Computed values

γ-FeO(OH) (space group Cmc21) was studied in r2SCAN+U, where its bulk modulus K equals 94 GPa. Experimentally, FeO(OH) (Pnma) has a bulk modulus of 111 GPa (compression to 24.5 GPa at room temperature).
alpha-SrSiO3 (space group C2/c) was studied in r2SCAN+rVV10, where its bulk modulus K equals 83 GPa. Experimentally, SrSiO3 (Pm-3m) has a bulk modulus of 211 GPa (diamond-anvil cell P-V data).
Li2Ta5Ru3Ir3Al2Sn3 (space group Imm2) was studied in DFT-r2SCAN, where its bulk modulus K equals 200 GPa.
2H-BaNiO₃ was studied in DFT-r2SCAN, where its bulk modulus K equals 99 GPa.